{"formula": "Au₂YGe₂", "sg": "I4/mmm, No. 139", "case": "at a pressure of 3 GPa", "xc": "PET-OMat-S (machine-learned potential)", "atomic volume [Å³ per atom]": 19.7}
{"formula": "Al₂InP₂N", "sg": "I4̄m2, No. 119", "xc": "PET-OMat-S (machine-learned potential)", "atomic volume [Å³ per atom]": 18.2}
{"formula": "KRbSb₂S₄", "sg": "C2, No. 5", "case": "+1.6% (001) biaxial strain", "xc": "PET-OMat-S+D3(BJ) (machine-learned potential)", "atomic volume [Å³ per atom]": 30.8}
{"formula": "CuNa₂AsS₄", "sg": "I4̄2m, No. 121", "xc": "DFT-LDA", "atomic volume [Å³ per atom]": 21.9}
{"formula": "Cd4Hg2S3TeSe2", "sg": "Cm", "case": "-2.4% biaxial strain in the (001) plane", "xc": "DFT (PBEsol)", "atomic volume [Å³ per atom]": 26.7}
{"formula": "Zn₂RhBa", "sg": "R3m, No. 160", "xc": "DFT-LDA", "atomic volume [Å³ per atom]": 22.1}
{"formula": "AcCsSeTe", "sg": "R3m, No. 160", "xc": "PET-OMat-S (machine-learned potential)", "atomic volume [Å³ per atom]": 43.0}
{"formula": "L12 ZrAl3", "sg": "Pm-3m", "measured": "ZrAl3 (I4/mmm): volume = 17.28 Å³/atom (diffraction)", "xc": "HISS+SOC", "atomic volume [Å³ per atom]": 16.9}
{"formula": "ilmenite-type lithium niobate", "measured": "volume = 11.26 Å³/atom (diffraction)", "xc": "TM", "atomic volume [Å³ per atom]": 11.0}
{"formula": "CrYF₆", "sg": "Fm3̄m, No. 225", "xc": "DFT-LDA", "atomic volume [Å³ per atom]": 16.2}
{"formula": "sphalerite zinc selenide", "measured": "volume = 22.55 Å³/atom (diffraction)", "xc": "DFT (PBEsol)", "atomic volume [Å³ per atom]": 22.4}
{"formula": "Ag₂SiS₃", "sg": "Cc, No. 9", "xc": "r2SCAN meta-GGA", "atomic volume [Å³ per atom]": 21.2}